Crystal, Symmetry, System, Functional, Remark, Result, experiment
Ge, Ia-3, "gallium at a substitutional site (GaGe), 1 of 32 replaced", PET-OMat-S (machine-learned potential), -, substitution energy 0.09 eV, -
ordered In0.5Al0.5P, P-4m2, "lead-on-indium substitution (PbIn), 1 of 8 replaced", r²SCAN+rVV10, -, net spin moment of the cell 0.926 μB; largest spin moment on one atom 0.094 μB, -
ordered In0.5Ga0.5Te, R-3m, "zinc-on-indium substitution (ZnIn), 1 of 7 replaced", r2SCAN, -, density of states within about 0.4 eV of the Fermi level 0.312 states/eV per atom, -
CaF2-type NiSi2 (110), -, 9.6 Å slab, PBE, -, work function 4.75 eV, NiSi2 (Fm-3m): work function = 5.03 eV
Cs2SnI6 double perovskite (111), -, 7.0 Å slab, PBE, -, ionization potential 5.77 eV, "Cs2SnI6 (Fm-3m): ionisation energy = 5.94 eV (powder, 300 K, UPS)"
Li4Ag2InBi, R3m, -, r2SCAN, -, density of states within about 0.4 eV of the Fermi level 0.244 states/eV per atom, -
CrTiHfN3, Imm2, "(010) surface, 8.6 Å film", vdW-DF-cx, doubtful: it includes the strain energy of another functional's geometry, surface energy 1.62 J/m², -
NaAs, P212121, "(100) surface, 14.8 Å film", vdW-DF-cx, doubtful: it includes the strain energy of another functional's geometry, surface energy 0.61 J/m², -
TiTaSi2 (100), Immm, 7.1 Å slab, WC, doubtful: it includes the strain energy of another functional's geometry, surface energy 2.25 J/m², -
MnBi2Te4, R-3m, "2D sheet, 2-layer slab", PBE+D3(BJ), -, cleavage energy 0.45 J/m², -
PdS2, -, "neutral vacant sulfur site (VS) in a sheet, S-rich environment, 24 atoms per supercell", MACE-MPA-0 (machine-learned potential), -, formation energy 2.03 eV, -
NiAl3, Cmmm, "neutral Al vacancy (next to 10 Al and 2 Ni), 32-atom cell, Ni-rich", PBEsol, doubtful, formation energy 0.30 eV, -
ordered Ge1.5Si1.5N4, Imm2, "neutral nitrogen self-interstitial (N_{i}), 28-site supercell", revPBE, doubtful, net spin moment of the cell 0.500 μB; largest spin moment on one atom 0.282 μB, -
CoNiCu (100), I4mm, 4.9 Å slab, PBEsol, -, mean distance to the nearest neighbour 2.351 Å; distance between the film's outermost nuclei 3.565 Å; shortest distance between two atoms 2.241 Å, -
MgPbO2, P4mm, "neutral vacant oxygen site (VO), 32-site supercell", PBE+D3(BJ), doubtful, net spin moment of the cell 0.217 μB; largest spin moment on one atom 0.019 μB, -
TiSi2, -, "film with its surfaces parallel to the (001) planes, approximately 8 Å thick, with Nb on the outermost Ti sites", PBE, -, density of states within about 0.2 eV of the Fermi level 0.764 states/eV per atom, -
ordered Mg0.375Zn0.625O, Cm, "neutral vacant oxygen site (VO) (site 4 of 6), 32-atom cell, chemical potentials of the pure elements", r²SCAN+D3(BJ)-ATM, doubtful: it includes the strain energy of another functional's geometry, formation energy 4.31 eV, -
chalcopyrite MgSiAs2, I-42d, -, LDA, -, formation energy -0.30 eV per atom, -
Au, Fm-3m, "neutral Au vacancy, 27-atom cell", WC, doubtful, density of states within about 0.4 eV of the Fermi level 0.347 states/eV per atom, -
GeAs, -, 2D sheet, HSE06@PBE, -, electron affinity 3.44 eV, -
ZrS2, -, "2D sheet, biaxially strained in-plane by +1%", HSE06, -, electron affinity 4.95 eV, -
GaTeCl, Pnnm, "sheet, 1 layer", PBE0@PBE, -, electron affinity 3.58 eV, -
ordered MoSe0.5S1.5, -, 2D sheet, PBE, -, lattice constant a 6.427 Å; lattice constant b 11.13 Å; mean distance to the nearest neighbour 2.432 Å; height between the outermost atoms 3.455 Å; mean distance from Se to its 3 nearest neighbours 2.542 Å, -
PdAu (100), P4/nmm, 5.7 Å slab, revPBE, -, computed band gap 0.00 eV, -